Computed values

Calculations on CrPd3 (I4/mmm) (-2.4% biaxial strain in the (001) plane) with PBEsol yield a computed energy band gap of 0.0 eV.

Calculations on triclinic C34H26 (P-1) (under 1 GPa) with HSE06+D3(BJ) yield a computed energy band gap of 2.2 eV.

Calculations on orthorhombic Co5NiPt4 (Pmmm) with HSE06 yield a computed energy band gap of 0.0 eV.

With OFR2, we obtain for Ti2NbSb (Ama2) (-0.75% biaxial strain in the (001) plane) a computed energy band gap of 0.0 eV.

With HSE06, we obtain for tetragonal AgCuGaInSe4 (I-4) ((100) plane strained biaxially by +2%) a computed energy band gap of 1.0 eV.

Calculations on monoclinic AuIrS4 (P2/m) with TASK yield a computed energy band gap of 0.8 eV.

With HSE06, we obtain for monoclinic Ga4S7Sn (Pc) a computed energy band gap of 3.3 eV. As measured, it has a band gap of 3.1 eV.

With GW (G0W0 from HSE06), we obtain for PtS2 (P63mc) (on the lattice of PbS2) a computed energy band gap of 1.8 eV. In experiments on unstrained PtS2 (P-3m1), the band gap is 0.95 eV.

With HSE06, we obtain for orthorhombic BaPd2Zn (Pmmn) a computed energy band gap of 0.0 eV.

Calculations on Cu2ZnCdGa2S6 (P1) (+2.4% biaxial strain in the (001) plane) with BEEF-vdW yield a computed energy band gap of 0.4 eV.

Calculations on tetragonal Mn5V4 (I4/mmm) with PBEsol yield a computed energy band gap of 0.0 eV.

Calculations on monoclinic Cl8Cs2Hg2Pd (C2/m) with HSE06 yield a computed energy band gap of 3.6 eV.